Calculated properties

cubic Rb$_2$NbI$_6$ (Fm-3m)
functional: AM05
Poisson's ratio from the Hill-averaged bulk and shear moduli: 0.290
v$_L$ (polycrystal): 1.912 km/s
v$_t$ (polycrystal): 1.040 km/s
elastic Debye temperature θ$_D$: 99.45 K

orthorhombic C$_6$H$_5$I$_2$N (P2$_1$2$_1$2$_1$)
functional: r2SCAN+D3(BJ)
a-axis length: 4.387 Å
lattice constant b: 10.83 Å
c-axis lattice parameter: 16.95 Å
volumetric mass density: 2.843 g/cm3
avg. NN distance r$_{NN}$: 1.279 Å
minimum first-shell distance around H: 1.012 Å
expt.: a = 4.387, b = 10.963, c = 16.978 Å (200 K, diffraction, on the paper's own axes)

Mg2ZnS2Te (P3m1)
functional: HSE06 hybrid DFT
N(E) within ~0.2 eV of E$_F$: 0.046 states/eV per atom

tetragonal ordered Si$_{0.5}$Sn$_{0.5}$ (P4$_1$22)
functional: r2SCAN meta-GGA
atomic volume: 26.9 Å^3/atom

corundum-type In$_2$O$_3$, ε_[1-100] = -4.5%, uniaxial
functional: DFT (PBEsol)
energy difference ΔE with respect to the unstrained lattice: 15.73 meV/atom
uniaxial stress σ (positive in tension): -8.459 GPa

InGa3Al3Sb7 (R3m)
functional: DFT-LDA
heat of formation: -0.15 eV/atom

tetragonal SnO$_2$ (I4/m)
functional: MACE-MPA-0 (machine-learned potential)
atomic volume: 15.6 Å^3/atom
expt.: SnO2 (P42/mnm): volume 11.92 Å³/atom (diffraction)

tetragonal FeSnAl (I4mm)
functional: MGGAC
N(E) within ~0.2 eV of E$_F$: 0.169 states/eV per atom
mean Fermi velocity ⟨v$_F$⟩: 6.466 10⁵ m/s
DOS spin polarization near E$_F$: 94.64 %
largest on-site spin moment: 1.418 Bohr magnetons

cubic Ba$_2$NiO$_4$ (Fd-3m)
functional: MS1
largest on-site spin moment: 1.578 Bohr magnetons

monoclinic C$_2$H$_8$N$_4$O$_3$ (P2$_1$/c), at 0.5 gigapascals
functional: rVV10
remark: doubtful
hole effective mass m$_h$* harmonically averaged over directions: 4.015 m₀

monoclinic C$_2$N$_4$O$_4$S$_3$ (C2/c), at 4.5 gigapascals
functional: rVV10
hole effective mass m$_h$* harmonically averaged over directions: 2.085 m₀

cubic AlN (F-43m), at 6 gigapascals
functional: DFT (PBEsol)
atomic volume: 10.3 Å^3/atom
expt.: AlN (P63mc) at ambient pressure: volume 10.43 Å³/atom (diffraction)

tetragonal MgCo$_2$Pb (P4/mmm)
functional: DFT-LDA
N(E) within ~0.2 eV of E$_F$: 0.575 states/eV per atom
mean Fermi velocity ⟨v$_F$⟩: 2.330 10⁵ m/s
modulus of rigidity (Hill average): 65.88 GPa
Young's modulus (Voigt–Reuss–Hill average): 170.1 GPa
elastic stiffness c11: 223.5 GPa
elastic stiffness c12: 68.35 GPa

monoclinic Ti$_4$PtS$_{10}$ (C2/m)
functional: r2SCAN+rVV10
atomic volume: 19.3 Å^3/atom

AgSnGe2Te4 (P2/m)
functional: PET-OMat-S (machine-learned potential)
incompressibility: 48 GPa

tetragonal Zr$_2$Pd$_2$InAs (I-42d)
functional: PET-OMAD-S (machine-learned potential)
heat of formation: -0.72 eV/atom

rhombohedral BaGa$_2$B$_2$O$_7$ (R32)
functional: HSE06+BSE
E$_B$ of the lowest-lying direct exciton: 1.500 eV
first bright exciton energy E$_X$: 4.293 eV
589 nm refractive index with excitonic contributions included: 1.635

C16H15 (P-1), at 2 GPa
functional: r2SCAN+D3(BJ)
computed smallest valence-to-conduction band gap at the same k-point: 1.334 eV

tetragonal LiNbIrAl (P-42m), +0.8% (100) biaxial strain
functional: HSE06 hybrid DFT
N(E) within ~0.4 eV of E$_F$: 0.130 states/eV per atom
energy difference ΔE with respect to the unstrained lattice: 1.596 meV/atom
average in-plane stress (σ$_{xx}$ + σ$_{yy}$)/2 (tensile > 0): 2.177 GPa

triclinic WSBr$_4$ (P-1), at 0.5 gigapascals
functional: r2SCAN+D3(BJ)
remark: doubtful
hole effective mass m$_h$* harmonically averaged over directions: 1.603 m₀

tetragonal La$_2$NiPtGa$_4$Al$_8$ (I4/mmm)
functional: DFT (PBEsol)
N(E) within ~0.4 eV of E$_F$: 0.220 states/eV per atom
modulus of rigidity (Hill average): 60.55 GPa
Young's modulus (Voigt–Reuss–Hill average): 150.9 GPa
elastic stiffness c11: 164.6 GPa
elastic stiffness c12: 68.85 GPa
elastic stiffness c13: 63.42 GPa

chalcopyrite CuGaTe$_2$ (I-42d)
functional: DFT (PBEsol)
atomic volume: 26.8 Å^3/atom

trigonal MgCdHg$_2$Te$_4$ (P3m1)
functional: vdW-DF3-opt1
remark: doubtful: it includes the strain energy of another functional's geometry
heat of formation: -0.34 eV/atom

monoclinic PtSeTe (C2/m)
functional: vdW-DF3-opt1
heat of formation: -0.34 eV/atom